Computed values

optB88-vdW run on tantalum mononitride [P63/mmc], -3% biaxial strain parallel to (0001) finished: volume = 10 Å³/atom [expt.: unstrained TaN (P63/mmc): volume = 9.89 Å³/atom (diffraction)]
rev-vdW-DF2 run on WMoO6 [P21/m], +2.25% (001) biaxial strain, out-of-plane dimension fixed finished: electron effective mass = 0.72 m_e
DFT-PBE run on MgSiAs2 [R-3m] finished: density of states within about 0.2 eV of the Fermi level = 0.436 states/eV per atom, mean Fermi velocity = 6.263 10⁵ m/s
vdW-DF-cx run on CaI2, sheet finished: formation energy = -2.1 eV/atom
DFT (r2SCAN) run on Nb2Ti6Si7Ge [Pmmm], pressure: 4 GPa finished: density of states within about 0.4 eV of the Fermi level = 0.538 states/eV per atom
PBE+U run on SrBi2Ni2O7 [C2] finished: volume = 17 Å³/atom
PBE+SOC run on CdZnS2 [P3m1], +2% [0001] uniaxial strain, lateral dimensions fixed finished: calculated smallest direct gap = 1.299 eV
DFT-PBEsol run on Ca2AgO6I [Fm-3m] finished: lowest optical phonon at the zone centre (negative if imaginary) = -233.8 cm⁻¹
SevenNet-0 (machine-learned potential) run on BZO [I4/mcm], uniaxially strained by -1% along [001] (remark: doubtful) finished: lowest optical phonon at the zone centre (negative if imaginary) = -39.47 cm⁻¹
DFT-PBE run on brookite TiO2 [Pbca], +3% biaxial strain in the (100) plane finished: longest distance from Ti to its first shell of neighbours = 2.181 Å, strain normal to the (100) plane = -2.752 %
DFT (r2SCAN) run on Fe3Pd [P-6m2] finished: density of states within about 0.2 eV of the Fermi level = 1.036 states/eV per atom, mean Fermi velocity = 2.661 10⁵ m/s, spin polarisation near the Fermi level = -73.35 %, largest spin moment on one atom = 2.990 μB
PBE+D3(BJ) run on In3GaTeSe3 [Cm], +1% uniaxial strain along [001] finished: lattice constant a = 16.84 Å, lattice constant b = 4.018 Å, lattice constant c = 7.062 Å, density = 5.476 g/cm³, mean distance to the nearest neighbour = 2.627 Å, shortest distance from Ga to its first shell of neighbours = 2.534 Å
DFT-PBE run on Y4CdAs4S [R3m] finished: formation energy = -0.9 eV/atom
DFT (LDA) run on 3R-indium monoselenide, uniaxially strained by -1.6% along [11-20] (remark: doubtful: the gap is so narrow that the bands may be inverted) finished: hole mass (harmonic mean over directions) = 0.068 m_e [expt.: unstrained InSe (3-layer polytype, R3m): hole mass = 0.73 m_e (in the basal plane, photoluminescence of acceptor levels)]
DFT (LDA) run on MgZnPI [P3m1], +1.6% (0001) biaxial strain, out-of-plane dimension fixed finished: calculated band gap = 0.6 eV
PET-MAD-S 1.6+D3(BJ) (machine-learned potential) run on LuY2Ni3Sb3 [P3m1], uniaxially strained by -1% along [11-20] finished: volume = 20 Å³/atom
DFT (LDA) run on Si3C2Ge [P3m1], pressure: 0.5 GPa finished: density of states within about 0.4 eV of the Fermi level = 0.244 states/eV per atom
PET-OMat-S (machine-learned potential) run on Ta5MoC3N3 [Imm2] finished: formation energy = -0.7 eV/atom
PBE+D3(BJ) run on TaW2MoS8 [P-6m2], +1% biaxial strain parallel to (0001) finished: strain normal to the (0001) plane = -0.274 %
r²SCAN+D3(BJ) run on CdIn2SiO6 [P-6m2] (remark: doubtful: it includes the strain energy of another functional's geometry) finished: formation energy = -1.7 eV/atom
DFT-PBEsol run on Sn2CSi5 [Cmm2], -2.25% uniaxial strain along [010] finished: volume = 20 Å³/atom
DFT-PBEsol run on Sc2Ga2Al3N7 [Cm], -1.2% biaxial strain in the (001) plane finished: energy relative to the unstrained cell = 4.292 meV/atom, mean in-plane stress, positive in tension = -6.022 GPa
PET-OMat-S (machine-learned potential) run on Hg2SeTe [R3m] finished: lowest optical phonon at the zone centre (negative if imaginary) = 22.97 cm⁻¹
HSE06@PBE run on Ga8P7As [R3], +2% (0001) biaxial strain, out-of-plane dimension fixed (remark: doubtful: the gap is so narrow that the bands may be crossed or inverted) finished: calculated smallest direct gap = 0.120 eV
PET-OMat-S (machine-learned potential) run on AuNiO2 [P-4m2] finished: shear modulus (Hill average) = 18.75 GPa, Young's modulus (Hill average) = 52.93 GPa, elastic constant C11 = 147.0 GPa, elastic constant C12 = 37.26 GPa, elastic constant C13 = 83.42 GPa, elastic constant C33 = 268.1 GPa
PET-OMat-S (machine-learned potential) run on CdZnO2 [Pmc21], +0.75% biaxial strain parallel to (010) (remark: without LO-TO splitting) finished: highest zone-center phonon = 495 cm-1
PBEsol0 run on NiBi2SiO6 [R3] finished: magnetic moment = 0.2 μB/atom
revPBE run on SZO [Pm-3m], at the lattice parameters of SrTiO3 finished: hole mass (harmonic mean over directions) = 1.138 m_e
GLLB-SC run on tungsten(VI) oxide [R-3c] finished: calculated band gap = 2.1 eV [expt.: WO3 (γ, monoclinic I): band gap = 2.6 eV (298 K)]
GFN1-xTB (tight binding) run on In2GaAl2P5 [Cm], -3% biaxial strain in the (010) plane finished: energy relative to the unstrained cell = 17.25 meV/atom, mean in-plane stress, positive in tension = -3.973 GPa
WC run on InSbSeTe2, two-dimensional crystal (remark: doubtful) finished: electron affinity = 4.9 eV
LAK run on TiTaW2 [P-3m1], uniaxially strained by -1% along [11-20] finished: volume = 17 Å³/atom